Simulation summary

We ran LDA on a 2D sheet of ScCl<sub>3</sub> (in the unit cell of FeCl<sub>3</sub>) and found that its electron band mass is 1.04 m_0.
When monoclinic Sc<sub>5</sub>AlN<sub>6</sub> (C2/m) (under biaxial strain of -1% in the (001) plane) is calculated with PBE, the strain energy E<sub>s</sub> is 3.498 meV atom⁻¹ and the avg. in-plane stress (+ = tension) is -4.730 GPa.
When cubic NbMnCoAl (F-43m) (under biaxial strain of -1.5% in the (001) plane) is calculated with PW91, the strain energy E<sub>s</sub> is 7.359 meV atom⁻¹ and the avg. in-plane stress (+ = tension) is -5.860 GPa.
When orthorhombic NiAuSn<sub>8</sub> (C222) is calculated with PBE, the ΔE<sub>f</sub> is -0.09 eV atom⁻¹.
When SnGeC14 (P-42m) is calculated with PBE, the theoretical energy gap is 1.78 eV.
We ran MACE-MPA-0 (machine-learned potential) on rhombohedral ordered SnS<sub>1.75</sub>Se<sub>0.25</sub> (R3m) and found that its minimum optical phonon frequency ω<sub>min</sub> at the Γ point (imaginary modes negative) is 56.20 cm-1.
When rhombohedral Al<sub>3</sub>NO<sub>3</sub> (R-3m) is calculated with PBE, the volume per atom is 9.4 Å³ per atom.
When orthorhombic AgCuNiSn (Pmm2) is calculated with PBE, the density of states within about 0.2 eV of the Fermi energy is 0.437 states/eV per atom.
We ran GFN1-xTB (tight binding) on orthorhombic NbW<sub>3</sub>Se<sub>8</sub> (Imm2) (-4.5% uniaxial deformation along [001]) and found that its volume per atom is 17.9 Å³ per atom.
We ran revPBE on α-PbO2-type ZnF<sub>2</sub> and found that its ΔE<sub>f</sub> is -2.18 eV atom⁻¹. As measured, ZnF2 (P42/mnm) has a formation enthalpy of -764.4 kJ/mol, or -2.641 eV/atom (298 K, fluorine bomb calorimetry).
We ran HSE06 on orthorhombic TiSi<sub>2</sub>O<sub>6</sub> (C222) (3 GPa) and found that its theoretical energy gap is 6.18 eV.
When orthorhombic Ca<sub>3</sub>Ga<sub>8</sub> (Immm) is calculated with r2SCAN, the maximum first-shell Ca–neighbour separation r<sub>max</sub> is 3.417 Å.
We ran PBEsol on trigonal ordered Sn<sub>0.375</sub>Si<sub>0.625</sub> (P3m1) and found that its ΔE<sub>f</sub> is 0.14 eV atom⁻¹.
When monoclinic ordered Cd<sub>0.75</sub>Zn<sub>0.25</sub>Se (P2<sub>1</sub>) is calculated with PET-OMAD-S+D3(BJ) (machine-learned potential), the G<sub>VRH</sub> is 16.14 GPa, the E<sub>VRH</sub> is 44.32 GPa, the Poisson's ratio (Hill) is 0.373, the polycrystalline longitudinal sound velocity is 3.708 km s⁻¹, the aggregate shear-wave velocity V<sub>S</sub> is 1.668 km s⁻¹ and the Debye temperature Θ<sub>D</sub> from the average sound velocity is 189.8 K.
When hexagonal SrAgBi (P6<sub>3</sub>/mmc) (+2.25% [11-20]/[0001] shear strain) is calculated with PBE, the strain energy E<sub>s</sub> is 0.859 meV atom⁻¹ and the shearing stress is 0.396 GPa.
We ran PBE on kappa-phase Hf<sub>9</sub>Mo<sub>4</sub>Ni and found that its largest local magnetic moment (spin contribution) is 0.000 Bohr magnetons.
We ran EAM (force field) on orthorhombic WMo<sub>6</sub> (Fmmm) (under biaxial strain of +1.5% in the (001) plane) and found that its volume per atom is 16.0 Å³ per atom.
We ran optB88-vdW on Pt2BeAg (Fm-3m) and found that its volume per atom is 14.6 Å³ per atom.
When rhombohedral Zr<sub>4</sub>C<sub>3</sub>N (R-3m) is calculated with PBEsol, the unit cell dimension a is 3.286 Å, the unit cell dimension c is 32.12 Å, the density is 6.883 g/cm^3, the ⟨d<sub>NN</sub>⟩ is 2.299 Å, the d<sub>min</sub>(C–first shell) is 2.278 Å and the maximum first-shell C–neighbour separation r<sub>max</sub> is 2.359 Å.
When trigonal Mn<sub>2</sub>PBr (P3m1) is calculated with LDA (remark: doubtful: the cell isn't fully relaxed), the net magnetization is 0.05 μB/atom.
When tetragonal Hf<sub>2</sub>PbSiO<sub>8</sub> (I-4m2) is calculated with PBE, the theoretical lowest direct bandgap is 2.000 eV.
When tetragonal TiF (P4<sub>2</sub>/mmc) (10 GPa) is calculated with WC, the density of states within about 0.2 eV of the Fermi energy is 0.984 states/eV per atom and the average Fermi velocity is 2.664 10⁵ m/s.
When cubic OsS<sub>2</sub> (Pa-3) (in the unit cell of FeS<sub>2</sub>) is calculated with HSE06, the theoretical lowest direct bandgap is 1.234 eV.
When cubic Ca<sub>2</sub>TaTiO<sub>6</sub> (Fm-3m) is calculated with MACE-MPA-0 (machine-learned potential) (remark: without LO-TO splitting), the top zone-centre optical mode is 801 cm-1.
We ran WC on cubic SnBi (Pm-3m) (remark: doubtful) and found that its density of states within about 0.2 eV of the Fermi energy is 0.610 states/eV per atom.
When tetragonal BaCaTiSnO<sub>6</sub> (I-4) (in the unit cell of SrCaTiSnO<sub>6</sub>) is calculated with PBE (remark: doubtful), the m<sub>h</sub>* (harmonic average over directions) is 1.450 m_0.
When trigonal Sn<sub>3</sub>TiS<sub>4</sub>Se<sub>4</sub> (P-3m1) is calculated with rev-vdW-DF2, the ΔE<sub>f</sub> is -0.61 eV atom⁻¹.
When pre-perovskite PbTiO3 (I4/m) (-1.5% biaxial strain in the (110) plane) is calculated with MACE-MPA-0 (machine-learned potential), the strain energy E<sub>s</sub> is 3.104 meV atom⁻¹ and the avg. in-plane stress (+ = tension) is -2.160 GPa.
We ran PET-OMAD-S (machine-learned potential) on trigonal ZnSiN<sub>2</sub> (P3m1) and found that its minimum optical phonon frequency ω<sub>min</sub> at the Γ point (imaginary modes negative) is 173.2 cm-1.
When B2 NiAl (Pm-3m) is calculated with PET-OMat-S (machine-learned potential), the G<sub>VRH</sub> is 73.48 GPa, the E<sub>VRH</sub> is 190.8 GPa, the single-crystal elastic constant C11 is 204.5 GPa, the single-crystal elastic constant C12 is 134.2 GPa, the single-crystal elastic constant C44 is 119.8 GPa and the Poisson's ratio (Hill) is 0.298. Experiment gives NiAl (Pm-3m) a shear modulus of 70 GPa (single crystal, aggregate average of measured single-crystal constants), a Young's modulus of 188 GPa (B2, polycrystal, 298 K, stoichiometric), a C11 of 211.5 GPa (single crystal), a C12 of 135.4 GPa (single crystal), a C44 of 116.8 GPa (single crystal) and a Poisson's ratio of 0.313 (298 K).
When orthorhombic CoCu (Pmm2) (under biaxial strain of +1.5% in the (001) plane) is calculated with MEAM (force field), the strain energy E<sub>s</sub> is 4.030 meV atom⁻¹ and the avg. in-plane stress (+ = tension) is 4.420 GPa.
We ran HSE06@PBE on monoclinic SnGeSi<sub>4</sub>N<sub>8</sub> (Pm) and found that its theoretical energy gap is 4.07 eV.